First-principles data

titanium disilicide (Fddd, #70); r²SCAN+rVV10 on rescaled r²SCAN geometries; formation enthalpy -0.55 eV/atom; vs lab value: formation enthalpy -170 kJ/mol (give or take 0.029, by high-temperature calorimetry)
amorphous In-Ga-Zn oxide (In:Ga:Zn = 4:2:3), O atom (bonded to 3 In and 1 Zn; 2.98 Å from the defect) at an O vacancy holding one H (charge +1; as H on metal; the missing O was bonded to 3 In; nearest metals In at 2.1 Å, In at 2.2 Å, In at 2.4 Å, In at 3.1 Å and In at 3.2 Å); HSE06 on r²SCAN geometries (remark: such values missed their lab check; a learned potential made the glass; the sign means little, as η is near 1); oxygen-17 quadrupolar coupling C_Q -2.59 MHz
tetragonal (P42/nmc) HfO2 co-doped with Y on 6.25% and Sc on 6.25% of the cation sites, with compensating vacancies on 3.12% of the O sites, stress-free, one quasi-random Hf28Y2Sc2O62 cell; DFT-LDA (remark: the same calculation in r2SCAN+rVV10 missed its lab check; the tetragonal cell is distorted, and is tetragonal only on average); average clamped static dielectric constant 25.6; smallest principal value of εr^S (static) 22.6; middle principal static relative permittivity at fixed strain 26.3; largest principal static dielectric constant at fixed strain 28.1
alpha-aluminum(III) oxide (R-3c, #167), Si_Al center, charge +1; r2SCAN meta-GGA; O Bader charge averaged over 3 atoms located 1.8 Å from the center of the defect -1.66 e; O Bader charge averaged over 3 atoms located 1.9 Å from the center of the defect -1.66 e; Bader charge of one Al atom 2.6 Å from the defect center 2.51 e; Al Bader charge averaged over 3 atoms located 2.8 Å from the center of the defect 2.51 e; O Bader charge averaged over 3 atoms located 3.2 Å from the center of the defect -1.67 e; Al Bader charge averaged over 2 atoms located 3.2 Å from the center of the defect 2.51 e
CoBr⁺ formation from gas-phase CoBr2 (e⁻ + CoBr2 → CoBr⁺ + Br + 2e⁻); ωB97M-V//ωB97X-D3(BJ) (remark: not checked against measurements); Eth (thermochemical, 0 K) 12.09 eV
bare Cu(111), ordered monolayer of the alcohol C8H18O (R-OH → RO* + ½ H2, R = octyl), 4.55 molecules per nm², 1 per cell; rev-vdW-DF2 (remark: this kind of calculation missed its lab check); molecular layer thickness, taken as the vertical distance from the uncoated surface's top atom to the layer's top atom, H not counted 9.5 angstrom
molybdenum monophosphide (P-6m2, #187), isolated 0.8 nm thick (0001) slab, 5 atomic layers, both faces Mo-terminated, with 5.5 H atoms/nm² adsorbed in an ordered layer on the top face, 300 K, current along [11-20]; RPBE on rescaled r²SCAN geometries (remark: not checked against measurements; functionals differ widely on its moments); Sharvin conductance per unit width 7.41 G₀/nm; ballistic electrical conductance divided by cross-section area 0.718 ×10¹⁵ S/m²; (G_bal/A)/(G_bal/A)_bulk 1.19; bulk-normalized conductivity (CRTA, same τ as bulk) 0.440; ballistic conductance normalised by that of the bare film for the same transport direction 0.738
the fcc Cu(111) / Y-terminated CrB-type YSi(010) junction, listed from the bottom up, matched at 6:2 surface cells, strained by up to 1.1%, close-packed rows parallel; LAK + Landauer transport (remark: the same calculation in r2SCAN missed its lab check on sharp joins of pure metals; an idealized interface); specific resistance 3.47 fΩ m²; mean electron reflectivity seen from the lower Cu 84.3 %; mean backscattering probability for electrons from the upper YSi 37.4 %; Landauer conductance per unit area 0.1751 ×10¹⁵ S/m²
Al4 cluster adsorbed on the bare TiN(111) surface with Ti termination, lowest flat-lying form; DFT (PBEsol) (remark: the slab's magnetism may be an artefact); minimum Al–Al distance within the cluster 2.69 angstrom; d_min to surface Ti 2.65 angstrom; total Bader charge of the cluster -1.67 e; cluster-projected net spin moment, Hirshfeld scheme 0.0 Bohr magnetons; cluster/support interaction energy with the isolated cluster kept at its adsorbed geometry (positive for attraction) 10.61 eV
amorphous In-Ga-Zn oxide (In:Ga:Zn = 2:1:3), O atom (bonded to 1 In and 2 Zn; 3.97 Å from the defect) at interstitial H (charge -1; as H on metal; nearest metals Ga at 1.7 Å, Zn at 2.0 Å, Zn at 2.4 Å, Zn at 2.8 Å and Zn at 3.2 Å); r2SCAN meta-GGA (remark: such values missed their lab check; a learned potential made the glass; usually not the lowest form at this charge); oxygen-17 quadrupolar coupling C_Q 5.46 MHz; EFG tensor asymmetry 0.47
amorphous In-Ga-Zn oxide (In:Ga:Zn = 1:3:6), O atom (neighbours Zn at 1.97 Å (which has 4 O), Zn at 2.01 Å (5 O), Zn at 2.05 Å (5 O), In at 2.10 Å (6 O)), defect-free, quenched sample 1; r²SCAN ΔSCF (remark: not checked against measurements; a learned potential made the glass); O 1s chemical shift in binding energy, referenced to the average of all O sites in the defect-free film -0.37 eV
amorphous oxide with a metal composition of In:Ga:Zn = 1:3:2, In atom (bonded to 6 O; 2.74 Å from the defect) at interstitial H (charge +1; as a hydroxyl; nearest metals Zn at 2.4 Å, Ga at 2.4 Å, In at 2.7 Å, Zn at 3.1 Å and In at 3.1 Å); r2SCAN meta-GGA (remark: such values missed their lab check, which had only other elements; a learned potential made the glass); ¹¹⁵In NQCC (C_Q) -208 MHz; EFG tensor asymmetry 0.66
aqueous conversion of [Y(C2H3O2)(H2O)6]²⁺ (dodecahedral, singlet, ligand bound by 2 carboxyl O) to [Y(C2H3O2)(H2O)7]²⁺ (square antiprismatic, singlet, ligand bound by 1 carboxyl O), balanced by liquid water; ligand, in any protonation state: acetate; PBE0-D3(BJ)/SMD//B3LYP-D4 with no outer waters (remark: not checked against measurements); ΔG° at 25 °C 3.6 kJ/mol
elementary step HCOOH* → COOH* + H* on CO-covered Ru(0001) with 9.8 preadsorbed CO per nm², 1.02 nm² cell; optB88-vdW//rev-vdW-DF2 (remark: the same calculation in rev-vdW-DF2 missed its lab check on clean surfaces' barriers); barrier height from the adsorbed reactant to the transition state 1.17 eV; activation energy of the reverse reaction from the separately adsorbed products 1.08 eV; change in transition-state energy from the clean surface, with both energies relative to the gas 0.42 eV
amorphous form of InGaZnO4, O atom (bonded to 2 In and 1 Ga; 2.68 Å from the defect) at an O vacancy holding one H (charge +1; as H on metal; the missing O was bonded to 1 In, 1 Ga and 1 Zn; nearest metals Ga at 2.0 Å, Zn at 2.0 Å, In at 2.5 Å, Zn at 3.2 Å and In at 3.4 Å); r2SCAN meta-GGA (remark: not checked against measurements; a learned potential made the glass; without the cell's charged background, about 0.2 eV higher per unit of positive charge; with the core hole its sign may differ); initial-state ΔBE(O 1s) vs. the O mean in the defect-free film 0.12 eV; change in the atom's initial-state O 1s binding energy on introducing the defect 0.27 eV
reaction Co(CH3)Cl* + H* → CoCl* + CH4* on the Al/Co-terminated CoAl(110) surface; harmonic transition-state theory on rev-vdW-DF2 (remark: this method missed its lab check on barriers; the program warned about an electronic state; the saddle is only one stage's, and another may be higher; DFT didn't follow the whole path); log10 of the site-normalized backward rate constant in s⁻¹ at unit coverages, 300 °C 5.0
the reaction CH3NC(CH3)NC* → CH3CNCH3* + CN* on Al/Rh-terminated RhAl(110); harmonic transition-state theory on optB88-vdW//rev-vdW-DF2 (remark: the same calculation in rev-vdW-DF2 missed its lab check on barriers; a lower minimum than the products' lies just after the saddle); log10 of the site-normalized backward rate constant in s⁻¹ at unit coverages, 300 °C 3.7
8-formula-unit brookite TiO2 cell containing 1 Ca in place of Ti and 1 vacant O site, lowest arrangement found, stress-free, space group P1; HSE06 on r²SCAN+rVV10 geometries (remark: not checked against measurements; the brookite cell is partly reconstructed; the brookite cell's phonons weren't tested); calculated bandgap 4.36 eV
AlFI(ads) → AlI(ads) + F(ads) on Al-terminated γ-TiAl(110); rev-vdW-DF2 (remark: this method puts whole depositions too far uphill); ΔrE for separately adsorbed species 0.34 eV
C impurity at the Σ9 (114)[1-10] symmetric tilt grain boundary in body-centered cubic Mo, one solute atom per 0.84 nm²; RPBE (remark: the same calculation in r2SCAN missed its lab check); solute binding energy at the most stable site relative to an interstitial site in bulk Mo, negative if bound -2.50 eV
the gas-phase dissociative ionization e⁻ + CHBr3 → CHBr2 + Br⁺ + 2 e⁻; ωB97M-V//ωB97X-D3(BJ); Eth (thermochemical, 0 K) 14.20 eV
gas-phase reaction HN(CH3)2 → CH3NCH2 + H2; ωB97M(2)//PBE0-D3(BJ) (remark: not checked against measurements); enthalpy of reaction at 298 K 102.2 kJ/mol
atom of sulfur replacing aluminum at the coincidence interface joining the (110) face of RuAl to the (0001) face of titanium, one solute atom per 1.26 nm², matched at 10:18 surface cells, rotated by 5.3°, Ti strained by -2.2% and -4.2%; DFT (PBEsol) (remark: the same calculation in r2SCAN missed its lab check; an idealized interface, with no sites tried inside the Ti; the conductor would break within itself first); free-surface minus interface segregation energy per solute atom (Rice-Wang, negative = embrittling), with the solute on the RuAl fracture surface -0.89 eV
the aqueous reaction SiF3(CH3) + H2O2 → SiF3(OCH3) + H2O, undissociated molecules at 1 mol/L in pure water, no explicit solvent; ωB97M-V/SMD//B3LYP-D4 (remark: checked against only a few measurements); ΔG of reaction (25 °C) -306.4 kJ/mol; electronic reaction energy ΔE -324.8 kJ/mol